1. Zr4BeB7 [P6/mmm]: r2SCAN bulk modulus 225 GPa
2. Al2SbAs [I-42d]: r2SCAN+rVV10 bulk modulus 66 GPa
3. 2H-CuAlO2 [P63/mmc]: r2SCAN bulk modulus 188 GPa [measured: CuAlO2 (R-3m): bulk modulus = 200 GPa (high-pressure X-ray diffraction)]
4. La4O4(SeO3)Se [P-1]: r2SCAN bulk modulus 74 GPa
5. CoNi5Si2 [P4/mmm]: r2SCAN bulk modulus 237 GPa
6. AlNbO3 [Pca21]: r2SCAN bulk modulus 154 GPa
7. MgVO2 [I41/amd]: r2SCAN+U bulk modulus 177 GPa
8. AlC2P [Pmc21]: r2SCAN bulk modulus 208 GPa
9. zinc telluride (ZnTe) [Cmcm]: r2SCAN+rVV10 bulk modulus 39 GPa [measured: ZnTe (F-43m): bulk modulus = 50.9 GPa]
10. Cu2FeAlO4 [P-3m1]: r2SCAN+U bulk modulus 170 GPa
11. K2Cd3Te4 [Pnma]: r2SCAN+rVV10 bulk modulus 22 GPa
12. TiV2W [Fm-3m]: r2SCAN bulk modulus 162 GPa
13. alpha-lanthanum disulphide: r2SCAN+rVV10 bulk modulus 77 GPa
14. Sr6AuAl7O16 [I-42d]: r2SCAN bulk modulus 102 GPa
15. CoTiNb2O8 [C2]: r2SCAN+U bulk modulus 172 GPa
16. NiCuGaAl [F-43m]: r2SCAN bulk modulus 157 GPa
17. Mg2Ge3O8 [P63mc]: r2SCAN bulk modulus 163 GPa
18. Pr2Co3Al9 [Cmcm]: r2SCAN bulk modulus 112 GPa
19. rubidium tantalate (RbTaO3) [Pm-3m]: r2SCAN bulk modulus 205 GPa
20. LuGeSe3 [P-31m]: r2SCAN+rVV10 bulk modulus 29 GPa
21. niobium(III) iodide (NbI3) [Pmmn]: r2SCAN+rVV10 bulk modulus 16 GPa
22. BeCrB3O7 [R3m]: r2SCAN+U bulk modulus 227 GPa
23. Sc2SiBSe [P-6m2]: r2SCAN bulk modulus 120 GPa
24. Li2SnSe2Cl2 [P-3m1]: r2SCAN bulk modulus 20 GPa
25. Hf3ON3Cl [R-3m]: r2SCAN bulk modulus 65 GPa
26. ullmannite-type BiIrTe: r2SCAN+rVV10 bulk modulus 126 GPa
27. Zr3RuC [P4/mmm]: PBEsol bulk modulus 180 GPa
28. NaLaRh2O6 [Pmn21]: r2SCAN bulk modulus 180 GPa
29. NbTeI3 [P2/c]: r2SCAN+rVV10 bulk modulus 17 GPa
30. palladium(IV) oxide (PdO2) [Pbcn]: r2SCAN+rVV10 bulk modulus 151 GPa
31. Be2Ge5N8 [P21/m]: r2SCAN bulk modulus 170 GPa
32. BaSr2Ca2Ge2N6 [C2/m]: r2SCAN bulk modulus 87 GPa